Simulation summary

crystal	symmetry	system	method	remark	result	experimental value
trigonal Ag₂BaS₂	P-3m1, trigonal	(11-20) surface plane, 8.6 Å thin film	PBE	-	CBM depth below vacuum 2.89 eV	-
BiSeI	Pnma	(010) surface, 4.2 Å film	r2SCAN	-	CBM depth below vacuum 3.96 eV	BiSeI (Pnma): electron affinity = 4.1 eV (film, UPS ionisation energy minus the measured optical gap)
scheelite-type TcRbO₄	-	(001) surface plane, 13.1 Å thin film	PBE	-	ionization potential (IP) 7.16 eV	-
orthorhombic Sb₂Te₃	Pnma, orthorhombic	-	LDA	doubtful: it includes the strain energy of another functional's geometry	ΔEf -0.07 eV atom⁻¹	Sb2Te3 (R-3m): formation enthalpy = -58.9 kJ/mol (at 298 K, by electromotive force measurements)
monoclinic Ni₅Pd	C2/m, monoclinic	-	MEAM (force field)	-	volume 11.7 Å3/atom	-
triclinic ZnMg₃Cl₈	P1, triclinic	-	HSEsol	-	calculated VBM–CBM gap 6.27 eV	-
CaLi2	-	(10-10) film, about 11 Å thick	HSE06	doubtful: this k-mesh is coarse for a metal	workfunction 2.90 eV	-
MgZnTeSe	R3m	-	optB88-vdW	doubtful: it includes the strain energy of another functional's geometry	ΔH_mix relative to MgZnSe₂ (R3m) and MgZnTe₂ (R3m) 75.44 meV/atom	-
cubic AlSb	F-43m, cubic	(110) surface plane, 17.4 Å thin film	SCAN	-	ionization potential (IP) 5.03 eV	ionisation energy = 5.22 eV (single crystal, (110) face, 2e+17 carriers per cm³, 300 K, p-type, photoemission threshold)
trigonal Sn₂TiHfS₈	P3m1, trigonal	neutral S vacancy defect (site 4 of 8), supercell size: 36 atoms, reference: pure elements	LDA	doubtful: it includes the strain energy of another functional's geometry	energy of formation 1.74 eV	-
orthorhombic Si₄C₃Ge	Amm2, orthorhombic	neutral Si vacancy defect (next to 4 C), 48 atoms/cell	r2SCAN	-	mean outward NN displacement Δr around the defect 0.378 Å; maximum atomic displacement in the host lattice 0.413 Å	-
rhombohedral Mg₄SSe₃	R3m, rhombohedral	(11-20) surface plane, 8.2 Å thin film	HSE06	-	calculated VBM–CBM gap 3.96 eV	-
trigonal TiK₂F₆	P-3m1, trigonal	(10-10) surface plane, 9.9 Å thin film	PBEsol	-	CBM depth below vacuum 2.47 eV	-
GaP	-	(110) film, about 12 Å thick	PBEsol	-	CBM depth below vacuum 4.23 eV	-
trigonal HgMg₃STe₃	P3m1, trigonal	(11-20) surface plane, 8.9 Å thin film	PW91	-	ionization potential (IP) 5.42 eV	-
orthorhombic VGeO₄	Cmmm, orthorhombic	(100) surface plane, 9.5 Å thin film	PBEsol	-	surface energy γ 1.09 J m-2	-
K4BePAs	R3m	(11-20) surface, 14.2 Å film	RPBE+D3	-	CBM depth below vacuum 2.17 eV	-
In3As2Sb	P3m1	-	HSE06	-	calculated E_gap (HOMO-LUMO) 0.128 eV	-
Cr	-	slab cut parallel to the (001) plane, ca. 10 Å thick, outermost chromium exchanged for cobalt	PBE	-	workfunction 4.39 eV	-
Pt3CuAl4	R3	neutral Al vacancy (next to 2 Cu and 5 Pt), 32-atom cell, from the pure elements	PET-OMAD-S (machine-learned potential)	-	energy of formation 1.86 eV	-
orthorhombic LiGe₂N₃	Cmc2₁, orthorhombic	neutral Ge vacancy defect, supercell size: 36 atoms, reference: pure elements	r2SCAN	-	energy of formation 8.75 eV	-
cubic Y₄PN₃	Pm-3m, cubic	-	PET-OMat-S (machine-learned potential)	-	GH 86.86 GPa; Young's modulus (Voigt–Reuss–Hill average) 210.5 GPa; ω_max(Γ) of the simulation cell 406.2 1/cm; Poisson's ratio νH in the Hill approximation 0.212; vL (polycrystal) 6.733 km s⁻¹; vt (polycrystal) 4.071 km s⁻¹	-
orthorhombic Ag₂S	Cmcm, orthorhombic	(100) surface plane, 4.6 Å thin film	PBEsol	-	CBM depth below vacuum 3.53 eV	Ag2S (P21/c): electron affinity = 3.66 eV
monoclinic ZrGeSi₄N₈	Pm, monoclinic	-	MACE-MPA-0+D3(BJ) (machine-learned potential)	-	volume 11.8 Å3/atom	-